DFT results

DFT (r2SCAN) run on hexagonal BiTa3S6 [P-62m] finished: formation energy per atom = -1.07 eV/atom
r²SCAN+rVV10 run on ScSnS3 [R3] finished: formation energy per atom = -1.27 eV/atom
hybrid DFT (HSE06) run on TmOI [P4/nmm] (remark: 4f levels left out) finished: theoretical Eg^dir = 4.65 eV
hybrid DFT (HSE06) run on rhombohedral oxonium nitrate ((H3O)NO3) [R-3] finished: theoretical band gap Eg = 5.57 eV
DFT (r2SCAN) run on Ru3OsSi4 [Im-3m], (211) surface finished: WF = 4.81 eV
r²SCAN+U run on rhombohedral NaBiFeNbO6 [R3] finished: V/N = 12.4 A^3/atom
r²SCAN+DMFT at 600 K with a fixed double counting run on monoclinic TaVMnCo2NiSb3 [Cm], double counting: fixed, bands: r2scan, kelvin: 600 finished: sensitivity of the electrical resistivity to a factor-of-ten decrease in the assumed scattering rate = 26 %, DMFT-calculated S²/ρ in the PM phase at 600 K = 16.4 μW/(cm K²), paramagnetic-state electron thermal conductivity at 600 K from dynamical mean-field theory = 1.8 W m-1 K-1
scattering in proportion to the density of states in r²SCAN with spin-orbit coupling run on monoclinic Cd4Sb4AsP3 [C2], temperature: 600, doping: 19 finished: Seebeck coefficient at 600 K and an electron concentration of 10¹⁹ cm⁻³ (scattering rate proportional to the DOS) = -306 uV/K, Seebeck coefficient at 600 K and a hole concentration of 10¹⁹ cm⁻³ (scattering rate proportional to the DOS) = 260 uV/K
r²SCAN+rVV10 run on tetragonal mercury(II) telluride (HgTe) [P42/mnm] finished: V/N = 36.7 A^3/atom; vs measured: HgTe (F-43m): volume 33.85 Å³/atom (diffraction)
phonons alone in PBEsol, with the spins held in order, at 300 K run on orthorhombic Fe2CoNi3 [Cmmm] finished: phonon-limited electrical resistivity at room temperature = 2.13 μΩ cm, electronic mean free path ℓ (300 K, phonon scattering only) = 68.1 nm
r²SCAN+U run on FePt3O6 [Cmmm] finished: rigidity modulus = 80 GPa, E = 215 GPa
r²SCANh run on Ag2CdGeS4 [Pmn21] finished: theoretical Eg^dir = 1.74 eV, bandgap calculated with spin–orbit coupling (SOC) = 1.73 eV, mass density = 4.78 g/cm³, E_hull (compound itself excluded from the hull) = -11 meV atom⁻¹; vs measured: density 4.8334 g/cm³ (orthorhombic, Pmn2_1, X-ray density); Ag2CdGeS4 (orthorhombic, Pna2_1, Pna21): band gap 2.32 eV; Ag2CdGeS4 (Pna21): band gap 2.32 eV (UV/vis/NIR diffuse reflectance)
DFT (r2SCAN) run on Ag2MgSnS4 [I-4] finished: magnetic moment = 0.00 Bohr magnetons per atom
hybrid DFT (HSE06) run on ZrSn2O6 [Pnnm] finished: theoretical band gap Eg = 3.61 eV
Boltzmann equation in PET-OMat, on a structure that the potential relaxed and DFT didn't run on tetragonal CuHg3O4 [P-4], temperature: 300 finished: average κL at room temperature (MLIP, BTE) = 0.84 W m-1 K-1, phonon thermal conductivity in the direction of highest conductivity at room temperature from Boltzmann transport calculations with an ML potential = 0.96 W m-1 K-1, smallest eigenvalue of κ_lat (ML potential, phonon BTE, T = 300 K) = 0.60 W m-1 K-1, ratio of maximum to minimum directional lattice thermal conductivity at room temperature from the Boltzmann transport equation with a machine learning interatomic potential = 1.62, directionally averaged lattice thermal conductivity κL of the isotopically pure crystal at room temperature from the phonon BTE with an ML potential = 0.84 W m-1 K-1, average phonon linewidth as a percentage of frequency at room temperature from a BTE calculation with a machine learning potential (MLP) = 5.50 %
DD-r²SCANH with spin-orbit coupling run on cubic Ca3CdO4 [Pm-3m] finished: offset of the lowest direct gap above the band gap computed with DD-r²SCANH = 0.85 eV
DFT (r2SCAN) run on tetragonal Na3Li9Ag6BiSb5 [P-4m2] finished: formation energy per atom = -0.46 eV/atom
HSEsol run on rhombohedral AgAuCl2 [R-3m] finished: εs = 5.5
hybrid DFT (HSE06) run on wurtzite BeS [P63mc] finished: theoretical band gap Eg = 4.66 eV; vs measured: BeS (F-43m): band gap 5.5 eV
DFT (r2SCAN) run on cubic Sc2WN4 [Fd-3m] finished: magnetic moment = 0.00 Bohr magnetons per atom
DFT (PBEsol) run on YZr2N3 [P-3m1] finished: formation energy per atom = -1.90 eV/atom
DFT (PBEsol) run on TiTaRe2 [R-3m] finished: formation energy per atom = -0.43 eV/atom
DD-RSH-CAM with spin-orbit coupling run on tetragonal KCuAl2Te4 [I-4] finished: theoretical bandgap difference (lowest direct − fundamental, DD-RSH-CAM) = 0.00 eV
r²SCAN+U run on rhombohedral chromium orthoborate (CrBO3) [R-3c] finished: theoretical Eg^dir = 2.77 eV
DFT (r2SCAN) run on orthorhombic Ba3Zn2Ga4 [Cmmm] finished: E_hull (compound itself excluded from the hull) = 35 meV atom⁻¹
DFT (PBEsol) run on Ti2NbN4 [Cmmm] finished: rigidity modulus = 161 GPa, E = 388 GPa
DFT (r2SCAN) run on monoclinic HfPd2Au3 [C2/m], (13-1) face finished: γ_surf = 1.24 J m-2
Boltzmann equation in the hybrid HSE06 run on LaGaTeO6 [P312], temperature: 300 finished: orientationally averaged κph at room temperature from the BTE with HSE06 force constants = 7.32 W m-1 K-1, min. principal κL (300 K, BTE, HSE06) = 6.57 W m-1 K-1, ratio of maximum to minimum directional lattice thermal conductivity at room temperature from the Boltzmann transport equation with HSE06 = 1.17, mode-averaged relative phonon linewidth ⟨Γ/ω⟩ (HSE06 + BTE, 300 K) = 1.45 %, proportion of lattice thermal conductivity due to interband phonon tunnelling at room temperature (Boltzmann transport, HSE06) = 2.74 %
DFT (r2SCAN) run on ZnSc8Ti9N18 [C2/m] finished: formation energy per atom = -1.93 eV/atom
r²SCAN+rVV10 run on orthorhombic digallium trisulfide (Ga2S3) [Imm2] finished: B0 = 41 GPa; vs measured: Ga2S3 (Cc): bulk modulus 47 GPa (powder, high-pressure X-ray diffraction)
DFT (r2SCAN) run on orthorhombic HfNb5InSb [Pmm2] finished: V/N = 19.0 A^3/atom
Boltzmann equation in r²SCAN+U, with V's mass set to 184 run on tetragonal Fe2VF6 [P42/mnm], temperature: 300, grain: 50, mass of: V, mass: 184.0 (remark: without scattering by spins) finished: b-axis κL at room temperature (r2SCAN+U, phonon BTE, one element's mass altered) = 6.44 W m-1 K-1, r²SCAN+U Boltzmann transport lattice thermal conductivity κ_lat along c at room temperature with one element assigned a different mass = 7.14 W m-1 K-1, directionally averaged κL (300 K, 50 nm grains, r²SCAN+U phonon BTE, one element's mass modified) = 3.76 W m-1 K-1